Simulation summary

PBEsol run on tetragonal LuSi2TaO8 in I-4m2 finished: electron band mass = 1.67 m0
PBE run on antiperovskite Sr3NSb in Pm-3m finished: theoretical band gap = 0.32 eV; vs experiment: optical gap 1.15 eV (at an unstated temperature, by diffuse reflectance, on a powder)
LDA run on Si5C3Ge2 in Imm2, +2% uniaxial strain along [001] finished: density of states within about 0.2 eV of the Fermi energy = 0.145 states/eV per atom
r2SCAN run on NiAs-type nickel sulphide finished: volume per atom = 13.2 Å3/atom; vs experiment: volume 13.71 Å³/atom (300 K, diffraction)
SCAN run on rhombohedral Pd2Ni3 in R-3m finished: density of states within about 0.2 eV of the Fermi energy = 0.833 states/eV per atom, spin polarization near the Fermi level = -65.71 %, largest atomic spin magnetic moment = 1.140 μ_B
r2SCAN run on MoSSe, two-dimensional crystal, -1.5% biaxial strain in its plane finished: ionization potential (IP) = 5.74 eV
r²SCAN+rVV10 run on orthorhombic YReOs2Si2 in Cmmm finished: theoretical band gap = 0.00 eV
r²SCAN+rVV10 run on HCrO2 in Pmn21 (remark: not the ground state) finished: largest atomic spin magnetic moment = 2.920 μ_B
PBE run on hexagonal tungsten mononitride in P-6m2, +0.75% uniaxial strain along [11-20] finished: density of states within about 0.2 eV of the Fermi energy = 0.518 states/eV per atom, average Fermi velocity = 6.963 10⁵ m/s, elastic strain energy = 0.918 meV per atom, σ (uniaxial, tension positive) = 3.730 GPa
PBEsol run on tetragonal K2PtH4 in I4/mmm finished: volume per atom = 17.8 Å3/atom
PBEsol run on trigonal In6PN5 in P31m finished: bulk modulus = 119 GPa
PET-OMat-S (machine-learned potential) run on tetragonal HfV4N5 in I4/mmm, at 3 GPa finished: volume per atom = 9.4 Å3/atom
PBE run on monoclinic ordered In0.5Ga0.5N in Cm finished: theoretical band gap = 0.37 eV; vs experiment: In0.5Ga0.5N (alloy, wurtzite, P63mc): band gap 1.75 eV (film, 295 K, optical absorption)
PBEsol run on hexagonal ordered Ga0.25Sc0.75N in P-6m2 finished: volume per atom = 12.7 Å3/atom
rVV10 run on hexagonal TcNBr in P-6m2 finished: density of states within about 0.2 eV of the Fermi energy = 0.811 states/eV per atom
rVV10 run on trigonal GeGa3SbS7 in P3m1 finished: E_f = -0.51 eV per atom
r2SCAN run on monoclinic RbAu3S2 in C2/m, -1.5% uniaxial strain along [010] finished: electron band mass = 0.40 m0
LDA run on rhombohedral potassium metaniobate, -0.8% biaxial strain in the (0001) plane finished: elastic strain energy = 1.724 meV per atom, average in-plane stress (tensile positive) = -2.884 GPa
LDA run on monoclinic ordered Ta0.75Nb0.25NO in Cm (remark: doubtful) finished: directional harmonic mean hole mass ⟨1/m_h*⟩⁻¹ = 1.175 m0
rev-vdW-DF2 run on hexagonal Ge2Sb2Te5 in P-3m1, at 3 GPa finished: ΔV/V_0 = -6.206 %
GFN1-xTB (tight binding) run on 4H-germanium finished: volume per atom = 24.4 Å3/atom; vs experiment: Ge (Fd-3m): volume 22.64 Å³/atom (298 K, diffraction)
GW (G0W0 from PBE) run on wurtzite cadmium(II) telluride in P63mc finished: theoretical min. direct gap = 1.580 eV; vs experiment: CdTe (P63mc): band gap 1.47 eV (film, UV-Vis absorption)
MACE-MPA-0 (machine-learned potential) run on Sr2HfRuO6 in C2/m finished: lowest zone-center optical phonon frequency (negative if imaginary) = 55.56 cm^-1
PBE run on tetragonal RhNiCu in I4mm, -1% biaxial strain in the (001) plane (remark: doubtful) finished: strain perpendicular to the (001) plane = 1.554 %